First-principles data

With optB88-vdW, we obtain for ordered MoS₀.₂₅Se₀.₇₅Te (P3m1) a calculated occupied-unoccupied gap of 0.000 eV.
With PBE+D3(BJ), we obtain for Bi_Sn in TiSnS₄ (P3m1) (substitution level 1/4) (remark: doubtful: the moment doesn't fit the electron count, so bands are partly filled on this k-mesh) a calculated occupied-unoccupied gap of 0.000 eV.
With PW91, we obtain for the (101̄0) hafnium nitride surface (P6₃/mmc) (5.4 Å thin film) a workfunction of 3.31 eV. In experiments on HfN (Fm-3m), the work function is 3.7 eV.
Calculations on Nb_W in a sheet of Cu₂WP₂Cl₂ (substitution level 1/4) with DFT-r2SCAN yield a lattice parameter a of 7.527 Å, a unit-cell parameter b of 8.006 Å, an out-of-plane distance between the outermost atoms of 2.951 Å, a mean dopant-site bond length (CN = 4) of 2.341 Å and a relative change in area per atom of 0.430 %.
With DFT-PBE, we obtain for a two-dimensional (2D) nanosheet of bismuth sulfide a largest normal-mode wavenumber at the simulation cell's Brillouin-zone center of 291.9 1/cm.
With r2SCAN+rVV10, we obtain for Cd_Fe in CrFeO₃ (R3̄) (substitution level 1/8) a calculated maximum bandgap in the neighbourhood of the Fermi energy of 0.780 eV and a calculated occupied-unoccupied gap of 0.000 eV. Experiment gives undoped CrFeO3 (alloy, R-3c) a band gap of 1.67 eV (diffuse reflectance at room temperature).
Calculations on the (100) surface of HfO2 (P42/nmc) (5.4 Å film) with HSE06@PBE yield a calculated energy gap of 4.29 eV. In the lab, bulk HfO2 (phase not stated) shows a band gap of 5.78 eV.
Calculations on Cl_S in Nb₂CS₂ (R3̄m) (substitution level 1/14) with DFT (LDA) (remark: doubtful: it includes the strain energy of another functional's geometry) yield a substitution energy E_sub of -0.56 eV.
With DFT-r2SCAN, we obtain for the (010) surface of Pt2AgCu4Al3 (Cm) (6.3 Å film) (remark: doubtful: it includes the strain energy of another functional's geometry) a specific surface energy of 1.38 J m-2.
Calculations on the (112̄0) LaHg₂ surface (P6/mmm) (12.5 Å thin film) with WC yield a workfunction of 3.90 eV.
Calculations on Er_Hf in HfSnO₄ (P4̄2₁m) (substitution level 1/4) with DFT-PBEsol (remark: doubtful) yield a substitution energy E_sub of 2.63 eV.
With DFT-PBE, we obtain for neutral Hᵢ in fluorite-type cobalt disilicide (Fm3̄m) (supercell of 24 atoms) a DOS within ~0.4 eV of EF of 0.302 states/eV per atom.
With PBE+D3(BJ), we obtain for ordered Mg₀.₇₅Cd₀.₂₅O (P4̄3m) an incompressibility of 116 GPa.
Calculations on Cu substituting for Co (site 4 of 4) in VCo4Ni3Si4 (Pm) (25% Cu) with DFT-PBEsol yield a DOS within ~0.4 eV of EF of 0.746 states/eV per atom, a DOS spin polarization near EF of -2.00 %, a net spin magnetisation per cell of 1.097 Bohr magnetons and a largest on-site spin moment of 0.337 Bohr magnetons.
With DFT-HSE06, we obtain for the (001) rutile-type silica surface (9.4 Å thin film) a calculated minimum direct band gap of 4.428 eV. As measured, bulk SiO2 (P42/mnm) has an optical gap of 8.75 eV (single crystal, 290 K, optical absorption threshold).
With SevenNet-0 (machine-learned potential), we obtain for the (100) ordered Hg₀.₂Mg₀.₈Te surface (I4̄) (10.2 Å thin film) a specific surface energy of 0.42 J m-2.